Calculated properties

half-Heusler titanium cobalt antimonide in F-43m, -2.4% isotropic strain within the (111) plane | PET-OMat-S (machine-learned potential) | average volume per atom: 16.6 Å³/atom
scheelite-type yttrium chromate(V), -2% isotropic strain within the (001) plane | PET-OMat-S (machine-learned potential) | average volume per atom: 11.8 Å³/atom; vs measured: unstrained YCrO4 (I41/amd): volume 13.17 Å³/atom (diffraction)
NbW2MoS8 in Pmm2, +1% isotropic strain within the (010) plane | GFN1-xTB (tight binding) | average volume per atom: 17.2 Å³/atom
Ga2InBAs4 in Pm, +2.4% biaxial strain in the (001) plane | DFT-PBEsol | average volume per atom: 22.2 Å³/atom
Hg2MgZn3Se6 in P1, P1 ordering, 50% unlike pairs | DFT-PBEsol | average volume per atom: 25.0 Å³/atom
VB in Fm-3m | PET-OMat-S (machine-learned potential) | average volume per atom: 9.8 Å³/atom; vs measured: VB (Cmcm): volume 9.43 Å³/atom (diffraction)
Mg2AsI in P3m1, -2.25% isotropic strain within the (10-10) plane | DFT-PBEsol | average volume per atom: 25.5 Å³/atom
ZrMoN2 in P-6m2 | DFT-PBE | average volume per atom: 13.0 Å³/atom